When LaZnGa (P4/nmm) is calculated with r²SCAN, the phonon-limited resistivity at 300 K is 38.1 μΩ cm.

We ran r²SCAN on Ir₅LiAl₄ (P4/mmm) and found that its volume is 13.1 Å³ per atom.

When YNi₂Si₂ (I4/mmm) (biaxially strained by -2% in the (110) plane) is calculated with HSE06, the lowest optical phonon at the zone centre (negative if imaginary) is 109.6 cm⁻¹.

We ran r²SCAN on RbYS₂ (P6₃/mmc) and found that its density is 3.618 g/cm³, its mean distance to the nearest neighbour is 2.909 Å, its lattice constant a is 4.062 Å, its lattice constant c is 15.32 Å and its mean distance from the Y site to its 6 nearest neighbours is 2.771 Å.

When Y₂AgSn (Fm3̄m) is calculated with PET-OMAD-S (machine-learned potential), the shear modulus (Hill average) is 24.18 GPa, the Young's modulus (Hill average) is 64.78 GPa, the elastic constant C11 is 83.63 GPa, the elastic constant C12 is 59.30 GPa, the elastic constant C44 is 38.18 GPa and the Poisson's ratio (Hill average) is 0.340.

When SrYPt₂ (Amm2) is calculated with r²SCAN+rVV10, the density of states within about 0.2 eV of the Fermi level is 0.434 states/eV per atom and the mean Fermi velocity is 5.165 10⁵ m/s.

When CsC2 (I4/mmm) is calculated with WC, the volume is 27.6 Å³ per atom.

When CdZn₃SeTe₃ (Amm2) is calculated with r²SCAN, the volume is 28.6 Å³ per atom.

When HfMnCu₃Zn (R3m) is calculated with HSE06 (remark: not the ground state), the density of states within about 0.4 eV of the Fermi level is 0.410 states/eV per atom, the spin polarisation near the Fermi level is -65.45 %, the highest zone-centre vibration of the computed cell is 330.4 cm⁻¹ and the largest spin moment on one atom is 4.165 μB.

We ran PBEsol on CuAu-ordered CuInS2 (P-4m2) (+3% biaxial strain in the (100) plane, other dimensions held) (remark: without LO-TO splitting) and found that its highest zone-center phonon is 278 cm⁻¹. As measured, unstrained CuInS2 (I-42d) has a highest zone-centre phonon of 328 cm⁻¹ (infrared spectroscopy).

When NaRhF6 (R-3) (-0.8% biaxial strain in the (0001) plane) is calculated with AM05, the density of states within about 0.2 eV of the Fermi level is 0.887 states/eV per atom, the spin polarisation near the Fermi level is -99.95 % and the largest spin moment on one atom is 1.116 μB.

We ran PBEsol on In₃AlSbAs₃ (Pm) and found that its formation energy is -0.19 eV per atom.

We ran MS-PBEl on Heusler FeCo2Ge (Fm-3m) (-1.2% uniaxial strain along [110]) and found that its magnetic moment is 1.50 μB per atom. When unstrained FeCo2Ge (L2_1, Fm-3m) is measured, the saturation moment per atom is 1.43 μB.

When RuPt (P4/mmm) (sheared by +3.6% between the [100] and [001] axes) is calculated with r²SCAN (remark: without LO-TO splitting), the highest zone-center phonon is 213 cm⁻¹.

When HfIr (Pmma) is calculated with AM05, the density of states within about 0.2 eV of the Fermi level is 0.613 states/eV per atom and the mean Fermi velocity is 5.830 10⁵ m/s.

We ran PBEsol on Ca₃ZnO₄ (Cmmm) (-1.6% strain applied along the [001] axis) and found that its volume is 12.5 Å³ per atom.

When 8H-ZnS (at p = 12 GPa) is calculated with HSE06, the theoretical band gap is 3.96 eV. In the lab, ZnS (8H, P63mc) at ambient pressure shows a band gap of 3.83 eV.

When MgZnNa₂F₆ (Fm3̄m) is calculated with PBEsol (remark: without LO-TO splitting), the highest zone-center phonon is 561 cm⁻¹.

We ran r²SCAN+D4 on MgZn₄SeTe₄ (R3m) (at p = 4 GPa) and found that its mean electronic relative permittivity is 6.969 and its long-wavelength refractive index (mean over directions) is 2.640.

When Sc₂RuPd (Fm3̄m) is calculated with r²SCAN, the lattice constant a is 6.465 Å, the density is 7.309 g/cm³ and the mean distance to the nearest neighbour is 2.800 Å.

We ran r²SCAN on SrAgSb (P6₃/mmc) and found that its theoretical smallest direct gap is 0.657 eV.

When La₂AlCd (P4/mmm) is calculated with HSE06, the volume is 29.1 Å³ per atom.

When ordered ZnSe₀.₂₅Te₀.₇₅ (R3m) is calculated with r²SCAN, the lowest optical phonon at the zone centre (negative if imaginary) is 36.19 cm⁻¹, the mean lattice thermal conductivity at 300 K is 9.636 W/(m K), the lattice thermal conductivity across the c axis at 300 K is 9.807 W/(m K) and the mean lattice thermal conductivity at 300 K with a single isotope of each element is 9.992 W/(m K).

We ran r²SCAN on Ba₃Ca₃BiSb₂H₃ (R32) and found that its hole mass (harmonic mean over directions) is 0.878 m_e, its highest zone-centre vibration of the computed cell is 780.1 cm⁻¹ and its energy of mixing from BaCaBiH and BaCaSbH in the P-6m2 structure is 0.459 meV/atom.